| Formula | Space group | System | Functional | Volume per atom [A^3/atom] | experiment |
|---|---|---|---|---|---|
| Fe2Ga3 | P-3m1 | - | PBEsol | 14 | - |
| bct Si | I4/mmm | - | MS1 | 21 | Si (Fd-3m): volume 20.02 Å³/atom (diffraction) |
| Ga3AlN3Sb | Cm | -1.2% (001) biaxial strain | r2SCAN+D4 | 14 | - |
| Be3HgTe4 | P-43m | -1.5% (110) biaxial strain | r²SCAN | 25 | - |
| LiNaNb2O6 | Pmm2 | - | r²SCAN | 13 | - |
| KTlS5 | Cm | - | r²SCAN | 28 | - |
| ZrIn3 | Fmmm | - | PBEsol | 22 | - |
| CuCd2GaSe4 | I-4 | -1.2% (110) biaxial strain | HSE06 | 25 | - |
| Sc2FeCuCo4C2 | I4/mmm | 2 GPa | PBEsol | 11 | - |
| ZnHg3Te4 | P-43m | - | PET-MAD-S 1.6 (machine-learned potential) | 34 | - |
| GeSi5 | Imm2 | -1.5% strain applied along the [010] axis | Tersoff (force field) | 20 | - |
| LaRuRh | Imma | - | HSE06 | 19 | - |
| MoGaB4 | P6/mmm | - | MACE-MPA-0 (machine-learned potential) | 10 | - |
| Ni2AgGa2 | P-3m1 | - | PBEsol | 14 | - |
| SbPO4 | Cmcm | - | optB86b-vdW | 13 | - |
| ScGa2AlSb4 | C2/m | - | PBEsol | 24 | - |
| SiO2 | C2 | -0.8% (010) biaxial strain | HSE06 | 15 | unstrained SiO2 (P3221): volume 12.57 Å³/atom (diffraction) |
| Mg2ZrIn | C2/m | - | SevenNet-0 (machine-learned potential) | 22 | - |
| Zn2Sn2AsSb3 | C2 | - | HSE06 | 30 | - |
| In4GaP3Sb2 | R3m | at 4 GPa | MACE-MPA-0 (machine-learned potential) | 27 | - |
| Ta4Mo3Pt | Pmmm | - | r2SCAN+D3(BJ)-ATM | 17 | - |
| Mo3Co3Al2 | R32 | 4 GPa | PET-OMat-S (machine-learned potential) | 13 | - |
| ScTiZr6Cu4 | I4mm | +2.4% biaxial strain in the (001) plane | PBEsol | 18 | - |
| β-HgS | F-43m | -0.5% strain applied along the [001] axis | BLYP | 29 | unstrained HgS (F-43m): volume 25.05 Å³/atom (diffraction) |
| InGaAs2 | Cm | - | PBEsol | 25 | - |
| Si4Ge3Sn | Cm | - | MACE-MPA-0 (machine-learned potential) | 24 | - |
| In5P4Sb | R3m | - | HSE06 | 27 | - |
| MoAgPt | I4mm | - | PET-OMAD-S (machine-learned potential) | 15 | - |
| GeO2 | Ima2 | - | N12 | 20 | GeO2 (P42/mnm): volume 9.22 Å³/atom (diffraction) |
| CaFAt | P4/nmm | - | rev-vdW-DF2 | 26 | - |
| Ta2Al3Pb | Fmmm | - | rVV10 | 23 | - |
| HfTiO4 | I41md | +2.4% uniaxial strain along [001] | PBEsol | 11 | - |